Simulation summary

Task: estimate the rev-vdW-DF2 result for a sheet of tetragonal Sn3MgO4 (I4mm) (2 layers) (remark: doubtful).
Answer: work function 2.75 eV

Task: estimate the OFR2 result for As substituting for Bi in tetragonal scheelite BiVO4 (I41/a) (1 in 4) (remark: doubtful: it includes the strain energy of another functional's geometry).
Answer: substitution energy 1.75 eV

Task: estimate the PBEsol result for mercury substituting for gold (Hg_Au) in L12 CuAu3 (4.17% Hg).
Answer: density of states within about 0.4 eV of the Fermi level 0.305 states/eV per atom

Task: estimate the r2SCAN+SOC result for tetragonal Al3Pt2Rh(110) (P4/mmm) (8.2 Å film).
Answer: surface energy 1.51 J/m2

Task: estimate the r²SCAN result for triclinic ordered In0.625Ga0.375P (P1).
Answer: computed widest gap near the Fermi level 1.278 eV and computed gap between filled and empty levels 1.278 eV

In experiments on WS2 (R3m), the volume is 17.74 Å³/atom (diffraction).
Q: What does r2SCAN+D3(BJ) give for rhombohedral tungsten disulfide?
A: The volume is 18.0 Å³/atom.

Q: What does r²SCAN give for a (010) film of BiRh6Mg5 (about 13 Å thick ({110} on the underlying cubic axes), with Zn for the outermost Mg)?
A: The density of states within about 0.2 eV of the Fermi level is 0.419 states/eV per atom.

Measurements on Ga0.75Al0.25N (alloy, P63mc) find a band gap of 3.95 eV (film, 106 nm, 300 K, spectroscopic ellipsometry).
Q: What does HSEsol+SOC give for rhombohedral ordered Ga0.75Al0.25N (R3m)?
A: The computed smallest direct gap is 3.391 eV.

Q: What does PBEsol give for monoclinic In3Rh2La3(010) (C2/m) (11.9 Å film)?
A: The density of states within about 0.2 eV of the Fermi level is 0.760 states/eV per atom.

Q: What does LDA give for monoclinic WMo2La3N6 (C2/m)?
A: The density of states within about 0.4 eV of the Fermi level is 0.338 states/eV per atom.

Task: estimate the r2SCAN-L result for palladium substituting for germanium (Pd_Ge) in Heusler Co2MnGe (1 in 8) (remark: doubtful: it includes the strain energy of another functional's geometry).
Answer: substitution energy 2.01 eV

Q: What does PBEsol give for a (0001) film of Au2Pt3 (about 12 Å thick ({111} on the underlying cubic axes), with Cu for the outermost Pt)?
A: The work function is 4.77 eV.